Simulation summary

B1 LiCl, (110) face, t_film = 9.0 Å by PBE+D3 → ionization energy 6.3 eV
LiInO2 (space group I41/amd), (001) surface, 9.3 Å film by HSE06@PBE → ionization energy 6.2 eV
MoSeTe (space group P63mc), sheet, 1 layer by LDA (remark: doubtful) → ionization energy 5.8 eV
akimotoite (MgSiO3) (space group R-3), (10-11) surface, 7.8 Å film by LDA → ionization energy 5.8 eV
antifluorite PbMg2, (111) face, t_film = 4.0 Å by PBE → ionization energy 3.6 eV
cubic ZnTe, (110) face, t_film = 19.7 Å by PBEsol → ionization energy 5.2 eV; vs measured: ionisation energy = 5.75 eV ((110) face)
wurtzite HgTe, (10-10) face, t_film = 4.0 Å by PBE → ionization energy 5.1 eV; vs measured: HgTe (F-43m): ionisation energy = 5.5 eV (photoelectric threshold)
BiSbTe3, neutral Sb-on-Bi antisite in a sheet, 35-atom cell by PBE → ionization energy 5.2 eV